Ti₂GeN (P6₃/mmc, #194), gap: HSE06, wavelength: 248, period: 100, width: 30, height: 150
functional: PBEsol, with independent particles
film refractive index at 248 nm: 2.51
film extinction coefficient at 248 nm: 2.39

Mg₂FeAlPO₃ (P4/nmm, #129)
functional: Meep, on r²SCAN
dense-line contrast of the mask: 100 %
reticle-induced offset in best focus between two pitches: 7.7 nm

NaCl-type scandium monoselenide
functional: r2SCAN
spread of the SC gap Δ(k) over the FS (r2SCAN, incl. any SOC correction): 62 %
clean-limit London penetration depth (r2SCAN, with any spin-orbit correction): 51 nm
clean-limit coherence length (r2SCAN, with any SOC correction): 31 nm
electron-phonon-coupling-weighted log-average phonon energy: 8.0 meV

CrB-type VB (Cmcm)
functional: r2SCAN
ratio of the two largest principal plasma energies (smaller/larger): 0.99
solar absorptivity of a planar surface: 43 %
T_vis (daylight, 10 nm thick film): 25.9 %
−ε1/ε2 at 555 nm: 0.00
reflectance at 555 nm: 48 %
polarization-dependent reflectance difference (555 nm): 14 points

α-molybdenum disilicide
functional: r2SCAN
λ⟨ω²⟩ (r2SCAN, with any SOC correction): 130 meV²
Allen-Dynes logarithmic average frequency ωln (r2SCAN, any SOC correction included): 32.0 meV

SnWO4 (Pnna)
functional: DD-RSH-CAM with spin-orbit coupling
calculated bandgap energy: 2.3 eV
experiment: band gap 1.7 eV (α, orthorhombic)

Cd₃O₂S (Cc, #9)
functional: phonons at Γ and the response to a field (r²SCAN)
AMSET input static dielectric constant ε0: 11.7
effective polar optical phonon energy ħω_po: 47 meV

glaserite-type Rb₃NaRu₂O₈
functional: HSE06
remark: without spin-orbit coupling
Nv*K* for holes (HSE06): 0.6
smallest principal hole effective mass (HSE06): 17.93 m_e
largest principal hole effective mass (HSE06): 37.11 m_e
smallest HSE06-calculated vertical energy distance from the hole band to the next band near the VB edge: 0.01 eV
assured HSE06 complexity factor for holes: 0.6
assured hole density-of-states effective mass (HSE06): 10.16 m_e

CdAlSbTe (Pca2₁, #29)
functional: DD-RSH-CAM with spin-orbit coupling
calculated DD-RSH-CAM minimum direct gap minus fundamental gap: 0.00 eV

Ca₂CuSb₂O₈ (C2/m, #12)
functional: r²SCAN+U
bulk modulus: 120 GPa

PdSi₆₄ (P-43m, #215)
functional: r2SCAN
shear elastic modulus: 63 GPa
Young's modulus: 156 GPa

ScIn (P4/mmm, #123)
functional: r2SCAN
mass density: 5.96 g/cm^3
formation energy with respect to competing phases: -62 meV atom⁻¹
atomisation energy per atom: 3.77 eV per atom
density of states at the Fermi level: 0.54 per eV per atom

GeO (P212121)
functional: HSE06
total (electronic + ionic) dielectric constant: 13

Ho2Pt2Cd3 (Cmmm)
functional: r2SCAN
remark: 4f moments left out
magnetization M: 0.0 μB per atom

ErMnNi4 (F-43m)
functional: r2SCAN
average volume per atom: 13 Å3/atom

Ba₅Ga₅Bi (P-6m2, #187)
functional: r2SCAN
mass density: 5.98 g/cm^3
formation energy with respect to competing phases: 16 meV atom⁻¹
atomisation energy per atom: 3.10 eV per atom
density of states at the Fermi level: 0.23 per eV per atom

CsErO₂ (P6₃/mmc, #194)
functional: r²SCAN+rVV10
remark: 4f moments left out
magnetization M: 0.0 μB per atom

Ti4CN3 (R-3m)
functional: a calculation of the electrons' pair interaction (RPA screening on LDA's bands, with Morel-Anderson retardation)
renormalized Coulomb parameter μ* at a phonon frequency of 25 meV: 0.09

orthorhombic lanthanum titanium trioxide
functional: r²SCAN+U
average volume per atom: 13 Å3/atom
experiment: volume 12.52 Å³/atom (diffraction)

SbAsSe₃ (P2₁/c, #14)
functional: r²SCANh
average volume per atom: 30 Å3/atom

Ca₂InRuO₆ (11-1) surface (C2/m, #12)
functional: r2SCAN
γ_surf: 1.3 J/m²

ErBiCl₆ (Amm2, #38)
functional: HSE06
remark: 4f levels left out
calculated bandgap energy: 4.1 eV

CuCo2S4 (Fd-3m)
functional: r2SCAN
mass density: 4.91 g/cm^3
formation energy with respect to competing phases: -41 meV atom⁻¹
atomisation energy per atom: 4.11 eV per atom
density of states at the Fermi level: 0.58 per eV per atom
experiment: density 4.85 g/cm³ (carrollite)

α-Bi₂O₂(SeO₃), gap: HSE06, wavelength: 589, thickness: 500
functional: r²SCAN with spin-orbit coupling, by independent particles and with the shift to HSE06's gap, at long wavelengths
index of refraction n(λ → ∞) at the independent-particle level with spin-orbit effects: 2.20
long-wavelength birefringence in the independent-particle approximation with spin-orbit coupling: 0.084

Cu₇Mn₁₁O₂₄ (P1, #1)
functional: r²SCAN+U
maximum local magnetic moment: 3.41 μ_B
saturation magnetization: 0.96 T
spin polarization ratio at the Fermi energy (absolute value): 100 %
E(lowest non-FM order) − E(FM): -8 meV per magnetic atom

cesium fluorosulfate (CsSO₃F) (P2₁/c, #14)
functional: BSE on r²SCAN
F K-edge XLD: 5.71 Mb
energy of the first F K-edge peak below the conduction band minimum (BSE): 4.9 eV

Dy₂Hg₃ (10-2) surface (P2₁/m, #11)
functional: r2SCAN
γ_surf: 1.0 J/m²

Zr₂Zn (I4/mmm, #139)
functional: r2SCAN
magnetization M: 0.0 μB per atom

Mg2ZnP2 (P3m1)
functional: PBEsol, with the gap widened to HSE06's
electronic dielectric constant with a scissor shift to the HSE06 band gap: 9.8
ε_static (Eg widened to the HSE06 value): 25.4

BaLaBi (I4/mmm, #139)
functional: r²SCAN+rVV10
mass density: 6.79 g/cm^3
formation energy with respect to competing phases: 25 meV atom⁻¹
atomisation energy per atom: 3.95 eV per atom
density of states at the Fermi level: 0.87 per eV per atom

Ti₃TeS₅ (P3m1, #156)
functional: r²SCAN+rVV10
average volume per atom: 21 Å3/atom

BeCdSn₂P₄ (I-4, #82)
functional: HSE06
calculated bandgap energy: 1.6 eV